Calculated properties

* RuB2-type OsB2, (001) biaxial strain, ε = -2%: DFT-r2SCAN λ 0.428, mean free path of electrons at 300 K 8.332 nm; vs measured: unstrained OsB2 (Pmmn): electron–phonon coupling constant 0.5 (by McMillan's formula, inverted McMillan formula)
* hafnium zirconium tungsten nitride Hf2ZrWN4 (Pmm2): DFT-r2SCAN λ 0.577, mean free path of electrons at 300 K 3.788 nm
* lanthanum silver silicide La2AgSi3 (P-6m2): DFT-r2SCAN (remark: doubtful) λ 1.083
* intermetallic Mo4W3Al (Pmmm): DFT-r2SCAN λ 0.553, mean free path of electrons at 300 K 4.175 nm
* hafnium germanide Hf2Ge (I4/mcm), uniaxial strain ε = +1.5% along [100]: DFT-r2SCAN λ 0.313, mean free path of electrons at 300 K 9.537 nm
* intermetallic Ti2WPt (Fm-3m), lattice parameters set to Ti2WCu values: DFT-PBEsol λ 0.120, mean free path of electrons at 300 K 20.46 nm
* intermetallic LaNi (Cmcm): DFT-PBEsol λ 0.589, mean free path of electrons at 300 K 3.556 nm
* intermetallic CuSn2 (C2/m): DFT-PBEsol λ 0.607, mean free path of electrons at 300 K 8.574 nm